First-principles data

Experiment gives InN (Fm-3m) a bulk modulus of 170 GPa (rocksalt). According to GFN1-xTB (tight binding), rock-salt InN (Fm-3m) has a bulk modulus of 124 GPa.
According to PET-OMAD-S (machine-learned potential), zinc-blende GaBi (F-43m) (+1% uniaxial strain along [110], other dimensions held) has an energy relative to the unstrained cell of 0.586 meV/atom and a uniaxial stress, positive in tension of 0.589 GPa.
At the GGA-PBE level, trigonal TaMoSe3Te (P3m1) shows a density of states within about 0.4 eV of the Fermi level of 0.414 states/eV per atom.
In the lab, Sr2InTaO6 (P21/c) shows a band gap of 3.84 eV (powder, diffuse reflectance). According to HSE06@PBE, cubic Sr2InTaO6 (Fm-3m) has a computed band gap of 5.72 eV.
At the MACE-MPA-0 (machine-learned potential) level, orthorhombic CoNi7Al8 (Pmmm) ((001) in-plane biaxial strain of +1%) shows a volume of 12.0 Å³ per atom.
According to LAK, orthorhombic PdNi3 (Cmmm) (remark: doubtful: it includes the strain energy of another functional's geometry) has an energy of formation of 0.07 eV per atom.
In the lab, unstrained SiO2 (C2221) shows a volume of 15.08 Å³/atom (diffraction). At the MACE-MPA-0 (machine-learned potential) level, orthorhombic tridymite (silica) (C222_1) (uniaxially strained by +1% along [100]) shows a volume of 16.0 Å³ per atom.
At the r²SCAN level, rhombohedral HfSi3C2Ge2 (R3m) shows a computed band gap of 0.00 eV.
At the DFT-LDA level, a sheet of InGe2SbS5 (+1.2% biaxial strain in its plane) (remark: doubtful) shows an electron affinity of 5.08 eV.
At the DFT-LDA level, orthorhombic TaSiC2 (Pmm2) shows a volume of 11.3 Å³ per atom.
According to GW (G₀W₀@PBE), monoclinic PbSn3O4 (Cm) has a computed band gap of 1.67 eV.
At the GGA-PBE level, cubic Cu2AuAl (Fm-3m) shows a volume of 14.1 Å³ per atom.
According to GGA-PBE, orthorhombic CFTS (Fmm2) ((001) in-plane biaxial strain of +1.5%) has a net moment of 0.00 μB per atom.
At the rSCAN level, ZrVSiGe (Pmm2) (+2.4% biaxial strain in the (001) plane, other dimensions held) shows a density of states within about 0.2 eV of the Fermi level of 0.822 states/eV per atom.
According to LAK, orthorhombic LiBOTe (Pmm2) (remark: doubtful: it includes the strain energy of another functional's geometry) has an energy of formation of -0.68 eV per atom.
When AlAs (F-43m) is measured, the static permittivity is 10.06 (300 K). At the GGA-PBEsol level, zincblende aluminum arsenide (F-43m) shows a static permittivity of 11.5.
At the r²SCAN level, trigonal Hg2Zn2Se2TeS (P3m1) shows a lowest optical phonon at the zone centre (negative if imaginary) of 20.06 cm⁻¹.
According to PET-OMAD-S (machine-learned potential), tetragonal Sc6InAlN8 (P-42m) has a bulk modulus of 146 GPa.
At the GGA-PBE level, TiIr3O8 (Cmmm) (-2% uniaxial strain along [001]) shows a volume of 10.8 Å³ per atom.
At the r²SCAN level, tetragonal TiTaSi2 (P4/mmm) shows a density of 7.083 g/cm³, a mean distance to the nearest neighbour of 2.552 Å, a lattice constant a of 3.618 Å, a lattice constant c of 5.104 Å and a mean distance from the Ti site to its 6 nearest neighbours of 2.556 Å.
At the GGA-PBE level, GaAl4As4Sb (R3m) (-2.4% biaxial strain in the (0001) plane) shows an energy relative to the unstrained cell of 12.89 meV/atom and a mean in-plane stress, positive in tension of -3.572 GPa.
At the GGA-PBEsol level, tetragonal Sr2HfTiO6 (P4/mmm) (remark: doubtful) shows a hole mass (harmonic mean over directions) of 1.258 m_e.
At the MACE-MPA-0 (machine-learned potential) level, orthorhombic InBAsSb (Pmm2) (remark: without LO-TO splitting) shows a top optical phonon of 404 cm⁻¹.
At the GFN1-xTB (tight binding) level, trigonal Nb2S3Se (P3m1) (under an applied pressure of 1.5 GPa) shows a volume of 16.1 Å³ per atom.
According to SevenNet-0+D3(BJ) (machine-learned potential), monoclinic GaAl2B3N6 (Cm) has an elastic Debye temperature of 869.1 K.
According to optB86b-vdW, rhombohedral GeSb2S4 (R3m) has a computed band gap of 0.19 eV.
At the PBE+U level, orthorhombic SrV2Nb2O9 (Aea2) shows a largest spin moment on one atom of 1.860 μB.
According to GGA-PBEsol, tetragonal CaCu2Ge2 (I4/mmm) has a density of states within about 0.2 eV of the Fermi level of 0.304 states/eV per atom, a Drude plasma energy (mean over directions) of 6.006 eV, a Drude plasma energy (in the basal plane) of 5.405 eV, a Drude plasma energy (along c) of 7.056 eV, a resistivity times mean free path, ρλ (mean over directions) of 12.34 10⁻¹⁶ Ω m² and a resistivity times mean free path, ρλ (in the basal plane) of 14.71 10⁻¹⁶ Ω m².
At the GGA-PBE level, tetragonal platinum(II) sulfide (P4_2/m) (in the unit cell of PdS) shows a mean distance to the nearest neighbour of 2.346 Å and a mean distance from the Pt site to its 4 nearest neighbours of 2.363 Å.
According to optB88-vdW, trigonal WMo3Se6Te2 (P3m1) (uniaxially strained by +2% along [1-100]) has a computed smallest direct gap of 0.885 eV.
At the GGA-PBEsol level, orthorhombic NiFe (Pmmn) (+2% biaxial (001) strain at constant perpendicular cell length) (remark: doubtful) shows an energy relative to the unstrained cell of 12.08 meV/atom.
At the GGA-PBE level, tetragonal TaTiC2 (P4/mmm) shows a density of states within about 0.2 eV of the Fermi level of 0.300 states/eV per atom, a mean Fermi velocity of 6.758 10⁵ m/s, a Drude plasma energy (mean over directions) of 6.235 eV, a Drude plasma energy (in the basal plane) of 6.235 eV, a Drude plasma energy (along c) of 6.235 eV and a resistivity times mean free path, ρλ (mean over directions) of 9.360 10⁻¹⁶ Ω m².